| crystal | symmetry | functional | remark | result | experiment |
|---|---|---|---|---|---|
| hafnium tin nitride HfSnN$_{2}$ | R$\bar{3}$m | DFT-HSE06 | - | calculated E$_{g}$ (direct) 1.14 eV; calculated SOC-corrected band gap 0.08 eV | - |
| potassium vanadium chloride KVCl$_{3}$ | P6$_{3}$/mmc | r²SCAN+rVV10 | - | calculated E$_{g}$ (direct) 2.64 eV | - |
| RbGeBr3 | R3c | HSE06+D3 | - | calculated E$_{g}$ (direct) 1.54 eV; calculated SOC-corrected band gap 1.41 eV; ρ$_{calc}$ 4.03 g/cm3; energy above the lowest-energy combination of other phases 13 meV per atom | RbGeBr3 (perovskite): band gap = 2.74 eV |
| SrCa3GeSi | P21/m | DFT-HSE06 | - | calculated E$_{g}$ (direct) 0.81 eV; calculated SOC-corrected band gap 0.80 eV; ρ$_{calc}$ 2.91 g/cm3; energy above the lowest-energy combination of other phases 4 meV per atom | - |
| AsS$_{6}$Sc$_{5}$ | P$\bar{1}$ | DFT-r2SCAN | - | calculated E$_{g}$ (direct) 0.86 eV | - |
| calcium vanadium oxide CaV$_{3}$O$_{4}$ | Pmma | r²SCAN+U | - | calculated E$_{g}$ (direct) 2.14 eV | - |
| Na3ScGe2Se6 | C2 | DFT-HSE06 | - | calculated E$_{g}$ (direct) 2.84 eV; calculated SOC-corrected band gap 2.73 eV | - |
| Br$_{2}$Po$_{2}$Sr$_{3}$ | R$\bar{3}$m | DFT-HSE06 | - | calculated E$_{g}$ (direct) 2.90 eV | - |
| nickel chromium oxide Ni$_{3}$Cr$_{4}$O$_{9}$ | C2/c | DFT-HSE06 | - | calculated E$_{g}$ (direct) 4.04 eV | - |
| Na7O3(OH) | P4/nmm | DFT-HSE06 | - | calculated E$_{g}$ (direct) 3.55 eV | - |
| Ga2AlRhO6 | P21/m | DFT-HSE06 | - | calculated E$_{g}$ (direct) 3.57 eV; calculated SOC-corrected band gap 3.49 eV; ρ$_{calc}$ 5.83 g/cm3; energy above the lowest-energy combination of other phases 24 meV per atom | - |
| brannerite-type ZnV2O6 | C2/m | DFT-HSE06 | - | calculated E$_{g}$ (direct) 3.85 eV | smallest direct gap = 2.6 eV (powder, diffuse reflectance) |
| silver tantalum telluride Ag$_{3}$TaTe$_{4}$ | P$\bar{4}$3m | DFT-HSE06 | - | calculated E$_{g}$ (direct) 2.28 eV; calculated SOC-corrected band gap 1.75 eV | - |
| tetradymite (Bi$_{2}$STe$_{2}$) | - | DFT-HSE06 | - | calculated E$_{g}$ (direct) 0.66 eV; calculated SOC-corrected band gap 0.31 eV | band gap = 0.22 eV (polycrystal, from the Seebeck coefficient against temperature) |
| calcium scandium aluminum oxide CaScAl$_{3}$O$_{7}$ | P2$_{1}$/c | DFT-HSE06 | - | calculated E$_{g}$ (direct) 5.84 eV; ρ$_{calc}$ 2.84 g/cm3; energy above the lowest-energy combination of other phases 43 meV per atom | - |
| calcium germanide CaGe | P2$_{1}$/c | DFT-HSE06 | - | calculated E$_{g}$ (direct) 0.89 eV; calculated SOC-corrected band gap 0.58 eV | - |
| tantalum tungsten oxide Ta$_{2}$W$_{2}$O$_{11}$ | C2 | r²SCAN+rVV10 | - | calculated E$_{g}$ (direct) 3.01 eV | - |
| erbium(II) chloride | R3m | DFT-HSE06 | 4f levels left out | calculated E$_{g}$ (direct) 1.39 eV | - |
| Nb$_{3}$Sb$_{2}$Te$_{5}$ | Pn$\bar{3}$m | DFT-HSE06 | - | calculated E$_{g}$ (direct) 1.31 eV | - |
| cesium copper sulfide CsCuS$_{4}$ | P2$_{1}$2$_{1}$2$_{1}$ | HSEsol | - | calculated E$_{g}$ (direct) 2.93 eV; calculated SOC-corrected band gap 2.91 eV; ρ$_{calc}$ 3.48 g/cm3; energy above the lowest-energy combination of other phases -28 meV per atom | - |
| CaGaLaMgO$_{5}$ | P2$_{1}$2$_{1}$2$_{1}$ | DFT-HSE06 | - | calculated E$_{g}$ (direct) 4.64 eV; ρ$_{calc}$ 4.97 g/cm3; energy above the lowest-energy combination of other phases 88 meV per atom | - |
| lithium bismuthate | Pnna | DFT-HSE06 | - | calculated E$_{g}$ (direct) 2.45 eV; calculated SOC-corrected band gap 2.49 eV; ρ$_{calc}$ 7.24 g/cm3 | LiBiO3 (Pccn): optical gap = 1.7 eV (diffuse reflectance), band gap = 1.63 eV |
| SbO(PO4) | C2/c | DFT-HSE06 | - | calculated E$_{g}$ (direct) 4.84 eV; calculated SOC-corrected band gap 4.84 eV | - |
| O$_{8}$Sb$_{3}$Ta | Pc | DFT-HSE06 | - | calculated E$_{g}$ (direct) 3.85 eV | - |
| wurtzite beryllium selenide | P6$_{3}$mc | DFT-HSE06 | - | calculated E$_{g}$ (direct) 4.98 eV; ρ$_{calc}$ 4.28 g/cm3; energy above the lowest-energy combination of other phases 7 meV per atom | BeSe (sphalerite, F-43m): density = 4.315 g/cm³; BeSe (zincblende, F-43m): smallest direct gap = 5.5 eV (direct gap at zone centre) |
| Gd$_{2}$LuNO$_{5}$Ti | Cmc2$_{1}$ | DFT-HSE06 | - | calculated E$_{g}$ (direct) 4.41 eV; calculated SOC-corrected band gap 4.25 eV | - |
| AgAsSe | Pnma | DFT-HSE06 | - | calculated E$_{g}$ (direct) 0.10 eV; calculated SOC-corrected band gap 0.00 eV | - |
| ilmenite sodium metabismuthate | R$\bar{3}$ | DFT-HSE06 | - | calculated E$_{g}$ (direct) 2.74 eV; calculated SOC-corrected band gap 2.67 eV | band gap = 2.53 eV |
| KScSe2 | R-3m | DFT-HSE06 | - | calculated E$_{g}$ (direct) 3.11 eV; calculated SOC-corrected band gap 2.18 eV; ρ$_{calc}$ 3.84 g/cm3; energy above the lowest-energy combination of other phases -120 meV per atom | - |
| silver metaniobate | R$\bar{3}$ | DFT-HSE06 | - | calculated E$_{g}$ (direct) 3.99 eV; calculated SOC-corrected band gap 3.82 eV | AgNbO3 (Pbcm): optical gap = 2.8 eV (roughly, at an unstated temperature, by optical absorption, on a polycrystal); AgNbO3 (phase not stated): band gap = 2.8 eV (approximate) |
| calcium tin fluoride CaSnF$_{6}$ | R$\bar{3}$ | DFT-HSE06 | - | calculated E$_{g}$ (direct) 7.90 eV | - |
| potassium barium vanadium oxide KBaVO$_{4}$ | Pnma | DFT-r2SCAN | - | calculated E$_{g}$ (direct) 4.41 eV | - |